Simulation summary

1. MgCa3Te4(201) surface (space group Cmmm): r2SCAN+rVV10 surface energy 0.43 J/m2
2. Rh3Ru2FeTi2B2(210) surface (space group Pbam): DFT (r2SCAN) surface energy 2.60 J/m2
3. In2SbSe (space group I41/amd): DFT (r2SCAN) energy of formation -0.36 eV/atom
4. RhAg18N6Se5O18(100) surface (space group P1): DFT (r2SCAN) surface energy 0.44 J/m2
5. KGe2N3 (space group Cmc21): an optimally tuned hybrid (PBE-based) tuned share of exact exchange at short range 21.9 %, spread of the Wannier function that it's tuned on 1.64 Å²
6. Ge2Sb2Se5 (space group P21/m): hybrid DFT (HSE06) theoretical band gap 0.46 eV
7. Cd4HgS5(11-20) surface (space group R3m): DFT (r2SCAN) ionization energy 6.08 eV
8. Tl8Ba(10-1) surface (space group I4/mmm): r2SCAN+rVV10 surface energy 0.53 J/m2
9. sodium silicide (NaSi) (space group C2/c), (100) surface: the study of adsorption in HSE06+D4 (starting from r2SCAN's structures) adsorption energy of H by HSE06+D4 0.51 eV
10. Al2AsP (space group P-4m2), interstitial Ni atom (Ni_{i}): the study of a defect (r2SCAN, against HSE06's band edges) defect's formation energy in mid-gap, under the growth that favours it 1.55 eV, interstitial's formation energy in mid-gap, from its element 1.07 eV
11. LaBO3 (space group Pnma): hybrid DFT (HSE06) volume 12.4 Å³/atom; vs measured: volume = 12.39 Å³/atom (296 K, diffraction)
12. FeGe2 (space group I4/mcm), (110) surface, slab: large: DFT (r2SCAN) adsorption energy of OH by r2SCAN -0.30 eV
13. Nb4SiTe4 (space group Pbam): DFT (r2SCAN) bulk modulus 20 GPa
14. Zn8HfSi7Sb16(101) surface (space group I-4): DFT (r2SCAN) (remark: may be polar) surface energy 0.64 J/m2
15. Mn2Na4Si3O10 (space group C2/c): r2SCAN+U density 3.08 g/cm³, energy above competing phases -1 meV/atom
16. VYbO3 (space group P-1): r2SCAN+U largest atomic moment 1.41 μB, magnetisation 0.21 T, size of the spin polarisation at Fermi level 100 %; vs measured: VYbO3 (distorted perovskite, Pnma): ordered moment = 1.2 μB (for V, 4.2 K, neutron diffraction)